compound & space group & expt. & functional & result \\
\hline
CaHfGe₂O₇ & C2, monoclinic & - & DFT (r2SCAN) & absolute value of eQV_zz/h at the hafnium nucleus 1167 MHz; maximum hafnium nuclear quadrupole resonance (NQR) frequency 237 MHz; Ge-site Vzz 5.26 ×10²¹ V/m²; asymmetry parameter of the electric field gradient at Ge 0.68; absolute value of eQV_zz/h at the germanium nucleus 24.9 MHz; maximum germanium nuclear quadrupole resonance (NQR) frequency 4.00 MHz \\
Cs₃OsH₇ & Fmm2, orthorhombic & - & hybrid DFT (HSE06) & theoretical band gap 3.4 eV \\
Ag₂Sc₂USe₆ & C2/m, monoclinic & - & r2SCAN+rVV10 & net spin moment 0.0 Bohr magnetons per atom \\
La₄GaC & Cmc2₁, orthorhombic & - & DFT (r2SCAN) & density of states at the Fermi level 0.67 per eV per atom \\
Mg₃Ag₃Ga₂ & P6̄2m, hexagonal & - & DFT (r2SCAN) & Ga-site Vzz 5.21 ×10²¹ V/m²; asymmetry parameter of the electric field gradient at Ga 0.00; absolute value of eQV_zz/h at the gallium nucleus 21.5 MHz; maximum gallium nuclear quadrupole resonance (NQR) frequency 10.8 MHz \\
Ba₂FeOsO₆ & R3̄m, rhombohedral & - & hybrid DFT (HSE06) & theoretical lowest direct bandgap 2.63 eV \\
RbGeBr2Cl & P4/mmm & - & r2SCAN+rVV10 & electron effective mass m* 0.19 m_e \\
VAgAu2 & P4/mmm & - & DFT (r2SCAN) & K0 130 GPa \\
K₂AgU₃S₈ & Cm, monoclinic & - & r2SCAN+rVV10 & E_above_hull 52 meV/atom; atomisation energy per atom 4.91 eV/atom; ρ 4.75 g/cm3; DFT+SOC formation energy -1.517 eV/atom \\
Cs₃Pr₂SmSe₆ & C2/m, monoclinic & - & r2SCAN+rVV10 & density-of-states mass of conduction electrons 1.2 m_e; conduction band effective density of states Nc at room temperature 3.3e+19 per cm³; energy separation to the next conduction band 0.46 eV; hole effective mass mp* 0.83 m_e; effective hole mass for density of states calculations 1.5 m_e; effective density of states for holes at room temperature 4.8e+19 per cm³ \\
PdPt₅Zn₂ & Pbam, orthorhombic & - & DFT (r2SCAN) & unscreened Drude plasma frequency ħω_p 5.36 eV; unscreened plasma energy (minimum over polarisation directions) 5.12 eV; plasmonic figure of merit −ε′/ε″ at 633 nm 0.32; solar absorptance of an opaque sample 30 %; daylight transmittance of a 10 nm film 18 %; energy width ΔE of the hyperbolic window 0.00 eV \\
Ti2CuAs3 & P-4m2 & - & DFT (r2SCAN) & absolute value of eQV_zz/h at the copper nucleus 19.5 MHz; maximum copper nuclear quadrupole resonance (NQR) frequency 9.76 MHz \\
Li2AuSn & F-43m & volume = 16.68 Å³/atom (diffraction) & DFT (r2SCAN) & mean atomic volume 17 Å^3/atom \\
Mn₅AuS₈ & F4̄3m, cubic & - & DFT (r2SCAN) & Au-site Vzz 0.00 ×10²¹ V/m² \\
MnCN₂ & R3̄m, rhombohedral & - & DFT (r2SCAN) & second-order elastic constant C11 137 GPa; second-order elastic constant C12 52.2 GPa; second-order elastic constant C13 74.9 GPa; second-order elastic constant C33 344 GPa; second-order elastic constant C44 13.3 GPa; second-order elastic constant C14 -4.1 GPa \\
CaAg₂Au₉ & R3̄m, rhombohedral & - & DFT (r2SCAN) & mean atomic volume 20 Å^3/atom \\